Within r2SCANh, Sr2CrTaO6 [P4/mcc] (remark: not the ground state) is found to have a calculated E_gap of 2.66 eV.
Zr2Au4Cd3 [C2/m] was studied in r2SCAN+SOC, where its calculated E_gap equals 0.00 eV.
HfPt₂S₁₀Ta₂ [C2/m] (+4.5% (001) biaxial strain, out-of-plane dimension fixed) was studied in DFT-LDA, where its calculated E_gap equals 0.00 eV.
Within hybrid DFT (HSE06), Ge₂O₇Sr₃ [I4/mmm] is found to have a calculated E_gap of 3.33 eV.
Within HSE12s, AgCrP₂S₆ [P2/c] (+2.4% [001] uniaxial strain, lateral dimensions fixed) (remark: not the ground state) is found to have a calculated E_gap of 2.24 eV. As measured, unstrained AgCrP2S6 (P2/c) has an optical gap of 1.32 eV (300 K, absorption onset from transmission and reflection).
Within DFT-LDA, N [P-1] (+1.5% uniaxial strain along [010], other dimensions held) is found to have a calculated E_gap of 6.46 eV. Measurements on N2 (Pa-3) find an optical gap of 8.5 eV (film, 6 K, VUV absorption).
Co3Al2Si [P4/mmm] (no spin) was studied in mBEEF, where its calculated E_gap equals 0.00 eV.
Within hybrid DFT (HSE06), FrAgSnCl2F4 [C2] (+0.8% biaxial strain in the (001) plane) is found to have a calculated E_gap of 4.39 eV.
Within hybrid DFT (HSE06), Co₃FePd [P1] (Cm configuration) is found to have a calculated E_gap of 0.00 eV.
Na₂NiO₃ [C2/m] was studied in CAM-B3LYP, where its calculated E_gap equals 5.55 eV.
Se₃Te₅Ti₃V [P3m1] was studied in DFT-LDA, where its calculated E_gap equals 0.00 eV.
Within HISS, F₆RaRb [Pm-3] is found to have a calculated E_gap of 0.00 eV.